YPt2Cu [P4/mmm] / r2SCAN / a-axis lattice constant 4.124 Å / c 3.925 Å
TiO [P-62m], Sr_Ti (6-fold site), substitution level 1/18 / r2SCAN+D3(BJ) / mean density of states in a window of roughly ±0.4 eV centred on E_F 0.195 states/eV per atom
Cs2BaSn2S4 [C2/m], (010) surface, 8.3 Å film / HSE06 / E_surf 0.15 J/m²
MgAg3, slab model of the (0001) surface, thickness ≈ 7 Å / HISS / calculated band gap 0.00 eV
Sc2Hf2N3 [P-1], neutral Hf vacancy, 28-atom cell, from the pure elements / r2SCAN+D3(BJ) / E_form 3.67 eV
Zr2VS4Te2, ultrathin sheet / PBEsol / mean density of states in a window of roughly ±0.4 eV centred on E_F 0.474 states/eV per atom / near-E_F spin polarization 55.36 % / maximum site-projected spin moment 1.046 Bohr magnetons
Ga4Al4P7As [P1], neutral Al-on-Ga antisite (site 2 of 4), 32-atom cell, from the pure elements / LDA (remark: doubtful: it includes the strain energy of another functional's geometry) / E_form -0.44 eV
Ag2SnS2Te [Cmc21] / LDA (remark: doubtful: it includes the strain energy of another functional's geometry) / enthalpy of formation -0.16 eV per atom
KBiSe2 [R3m], neutral Se vacancy (site 1 of 2), 28-atom cell, from the pure elements / r2SCAN / E_form 2.38 eV
Hf4Ta3MoGe4 [Pm] / PBEsol / atomic volume 17.5 Å³ per atom
Na4CdAs2 [R-3m], V_Na⁰ (10-fold site), simulation box of 28 atoms / optPBE-vdW (remark: doubtful) / total magnetization of the cell 0.072 Bohr magnetons / maximum site-projected spin moment 0.006 Bohr magnetons
CdAlSbSe [R3m], Bi_Sb, substitution level 1/16 / PBEsol+D3(BJ) (remark: doubtful: it includes the strain energy of another functional's geometry) / ΔE_sub 0.50 eV
Ga12Al6O2N13As3 [Cm], closely spaced impurity pair / HSEsol (remark: doubtful: it includes the strain energy of another functional's geometry) / binding energy E_b of the defect pair (negative for attraction) -1.662 eV
TaPd2Cu [I4/mmm], Cu_Pd⁰, 32-atom supercell, elemental reference states / PET-OMat-S (machine-learned potential) / E_form 1.11 eV
delafossite CuGaO2 [R-3m], vanadium replacing Ga, with 25% vanadium / DD-RSH-CAM / calculated largest energy gap near the Fermi level 3.415 eV / calculated E_LUMO − E_HOMO 3.415 eV / total magnetization of the cell 2 Bohr magnetons / maximum site-projected spin moment 1.895 Bohr magnetons [lab value: undoped CuGaO2 (R-3m): band gap = 2.55 eV (powder, optical absorption)]
2H-NbSe2, Zr_Nb, substitution level 1/8 / r2SCAN+D3(BJ) / a-axis lattice constant 3.489 Å / c 12.91 Å / mean dopant-site bond length (CN = 6) 2.667 Å / change in average atomic volume 1.704 %
(100) Ba2YO3F surface [P4/nmm], slab thickness = 10.8 Å / LDA / CBM depth below vacuum 1.38 eV
(0001) Ta2Nb5 surface [R-3m], slab thickness = 6.6 Å / PBEsol / mean density of states in a window of roughly ±0.2 eV centred on E_F 1.075 states/eV per atom
Sr2Ni4GeSi [P-3m1], (10-10) surface, 3.5 Å film / r2SCAN / nearest-neighbor distance averaged over all atoms 2.457 Å / extent of the slab's atomic coordinates along the surface normal 2.231 Å / shortest interatomic contact 2.269 Å
ZrTa2N [P4/nmm], O substituting for N, 1 in 8 / OFR2 / mean density of states in a window of roughly ±0.4 eV centred on E_F 0.711 states/eV per atom
Ga2Al2NP3 [R3m], V_P⁰ (next to 1 Al and 3 Ga), simulation box of 32 atoms / r2SCAN / calculated E_LUMO − E_HOMO 0.000 eV
Au3Zn13 [Amm2], N_i⁰, simulation box of 32 atoms / r2SCAN+SOC / mean density of states in a window of roughly ±0.4 eV centred on E_F 0.250 states/eV per atom
CoNi2 [P-3m1] / rVV10 (remark: doubtful: it includes the strain energy of another functional's geometry) / enthalpy of formation 0.02 eV per atom
PtPdAuBi [F-43m], Pb substituting for Bi, 1 in 8 / PBEsol (remark: doubtful) / mean density of states in a window of roughly ±0.4 eV centred on E_F 0.410 states/eV per atom